Calculated properties

crystal & symmetry & case & functional & remark & result & measured \\
\hline
MgCN2 & R-3m & +3% uniaxial strain along [0001] & LDA & - & V/N 11 Å3/atom & - \\
Sc$_{2}$TeS & R3m, rhombohedral & biaxially strained by +1% in the (11$\bar{2}$0) plane & BEEF-vdW & - & V/N 22 Å3/atom & - \\
Cs$_{2}$HgSnS$_{4}$ & C2, monoclinic & - & HSE06 & - & theoretical minimum direct band gap 2.860 eV & - \\
BaRh$_{2}$Sb$_{2}$ & I4/mmm, tetragonal & - & rVV10 & - & V/N 26 Å3/atom & - \\
MgHf$_{2}$Rh & P4mm, tetragonal & at a pressure of 6 GPa & HISS & - & theoretical band gap E$_{g}$ 0.0 eV & - \\
SnZr3STe7 & P3m1 & -3.6% biaxial strain in the (0001) plane, other dimensions held & r2SCAN+rVV10 & without LO-TO splitting & ω$_{max}$(Γ) 290 cm-1 & - \\
rock-salt AlN & - & uniaxial ε_[111] = +1.6%, ε$_{⊥}$ = 0 & WC & - & theoretical minimum direct band gap 5.468 eV & AlN (F-43m): smallest direct gap = 5.93 eV (film, spectroscopic ellipsometry) \\
CuAgCdGeS$_{2}$Te$_{2}$ & C2, monoclinic & - & PET-OMat-S (machine-learned potential) & - & V/N 26 Å3/atom & - \\
TiGeAs & I4mm, tetragonal & - & PET-OMat-S (machine-learned potential) & - & bulk modulus B 103 GPa & - \\
BaZnInGa$_{2}$ & Imm2, orthorhombic & - & MACE-MPA-0 (machine-learned potential) & without LO-TO splitting & ω$_{max}$(Γ) 174 cm-1 & - \\
rhombohedral Sb & - & - & r2SCAN+D3(BJ)-ATM & - & V/N 31 Å3/atom & volume = 30.20 Å³/atom (diffraction) \\
TiGaN$_{2}$ & R3m, rhombohedral & - & HSE06 & - & ΔH$_{f}$ -1.0 eV/atom & - \\
B20 CoSi & P2$_{1}$3, cubic & under uniaxial strain of -1.5% in the [111] direction & WC & - & E$_{strain}$ 2.593 meV atom⁻¹; uniaxial stress (tension positive) -5.088 GPa & - \\
Ba$_{2}$CuAgGe$_{6}$ & Amm2, orthorhombic & - & HSE06 & - & V/N 22 Å3/atom & - \\
Ga$_{4}$AlP$_{4}$Sb & Imm2, orthorhombic & biaxially strained by -2% in the (001) plane & r2SCAN & - & V/N 21 Å3/atom & - \\
TlCu$_{3}$O$_{2}$ & P$\bar{3}$m1, trigonal & - & HSE06 & doubtful: two programs disagree under PBEsol & unit-cell edge length c 4.194 angstrom & - \\